Crystal	Space group	Case	Method	Remark	V/N [Å³ per atom]	observed
PbCaTe2	P4/mmm, No. 123	-	optB88-vdW	-	34.5	-
BAs	P63/mmc, No. 194	-	WC	-	12.3	BAs (F-43m): volume = 13.63 Å³/atom (diffraction)
Sn2TiSiO8	C2/m, No. 12	-	MACE-MPA-0 (machine-learned potential)	-	10.9	-
Ge3SiO8	Cmmm	-	CHGNet 0.3.0 (machine-learned potential)	-	9.3	-
GaInSSe	R3m, No. 160	(0001)-plane biaxial strain: -1.6%	PBE+D3(BJ)	-	24.7	-
Ni4FeLa	P-6m2, No. 187	(0001)-plane biaxial strain: +2.25%	MACE-MPA-0 (machine-learned potential)	-	15.1	-
rocksalt LaO	-	-	r²SCAN+D3(BJ)	-	16.8	-
Zr2CN	Pmmn, No. 59	-	GGA-PBEsol	-	12.3	-
Ni2AuPtSi2	P3m1, No. 156	(0001)-plane biaxial strain: -1.5%	DFT-LDA	-	13.4	-
VTaLi2O6	P4/m, No. 83	-	BLYP+U	-	11.0	-
cubic SnK2Br6	-	-	SevenNet-0 (machine-learned potential)	-	35.1	-
InAuPdSn	F-43m	-	PET-OMat-S (machine-learned potential)	-	20.6	-
double perovskite TiCa2SiO6	-	uniaxially strained by -1.2% along [001]	rigid-ion Morse (force field)	-	10.5	unstrained TiCa2SiO6 (Fm-3m): volume = 10.17 Å³/atom (diffraction)
hcp Ir	P63/mmc, No. 194	at p = 20 GPa	MEAM (force field)	-	13.5	Ir (Fm-3m) at ambient pressure: volume = 14.15 Å³/atom (diffraction)
Zn2CaSb2	P-3m1, No. 164	at p = 1.5 GPa	GGA-PBEsol	-	24.1	Zn2CaSb2 (P-3m1) at ambient pressure: volume = 25.50 Å³/atom (diffraction)
TaSbO5	Pm, No. 6	(100)-plane biaxial strain: +1.6%	SevenNet-0 (machine-learned potential)	-	14.4	-
Au5Sn	R32	-2% uniaxial strain along [11-20]	GGA-PBE	-	18.8	unstrained Au5Sn (R32): volume = 17.88 Å³/atom (diffraction)
Al3LuO6	R3, No. 146	-	PET-MAD-S 1.6+D3(BJ) (machine-learned potential)	-	9.4	-
Si6CGe5	P3m1, No. 156	(0001)-plane biaxial strain: +1.6%	GGA-PBE	-	20.7	-
AlIn3N4	Pm, No. 6	-	PET-OMAD-S (machine-learned potential)	-	14.1	-
SnSi3C4	P3m1, No. 156	-	vdW-DF-cx	-	12.0	-
Li2SbNbO6	R-3, No. 148	-	PET-MAD-S 1.6 (machine-learned potential)	-	10.5	-
ZnCdSSe	P3m1, No. 156	(0001)-plane biaxial strain: -0.75%	r2SCAN meta-GGA	-	23.8	-
β-BiI	C2/m	-	r²SCAN+D4	-	41.3	volume = 39.78 Å³/atom (diffraction)
K2S3	Cmc21	-3% biaxial strain in the (001) plane	GGA-PBEsol	-	25.3	unstrained K2S3 (Cmc21): volume = 27.08 Å³/atom (diffraction)
Sn2Te3S	R-3m, No. 166	-	DFT-LDA	-	28.8	-
SnCu2CaSe4	I-4, No. 82	-	PBE+D3	-	26.0	-
AlNbN2	P-3m1, No. 164	(0001)-plane biaxial strain: +2.4%	DFT-LDA	-	9.8	-
Zn3S2Se	P3m1	-	PET-OMat-S (machine-learned potential)	-	21.3	-
ScBN2	P3m1, No. 156	-	PET-MAD-S 1.6 (machine-learned potential)	-	10.3	-
FeAu3	Pm-3m	-	PET-OMat-S (machine-learned potential)	not the ground state	16.8	-
SnSi4C5	R3m, No. 160	(10-10)-plane biaxial strain: +2%	GFN1-xTB (tight binding)	-	12.0	-